Calculated properties

We ran r2SCAN+rVV10 on SrCd2Sb2 (space group No. 164) (temperature: 300) and found that its κL along the highest-κ direction at 300 K (r2SCAN, BTE) is 2.97 W m-1 K-1, its r2SCAN-BTE orientationally averaged lattice thermal conductivity at 300 K in the isotopically pure limit is 2.64 W m-1 K-1, its relative weight of four-phonon processes in the scattering of heat-conducting phonons at 300 K (r2SCAN Boltzmann transport) is 13.5 %, its mean free path above which phonons carry half of the heat at 300 K (Boltzmann transport, r²SCAN) is 50.5 nm, its lattice thermal conductivity along the a axis at 300 K from the Boltzmann transport equation with r2SCAN is 2.97 W m-1 K-1 and its lattice thermal conductivity along the b axis at 300 K (BTE, r2SCAN) is 2.97 W m-1 K-1. Experiment gives it a thermal conductivity of 2 W/(m K) (polycrystal, 300 K, less the electrons' part).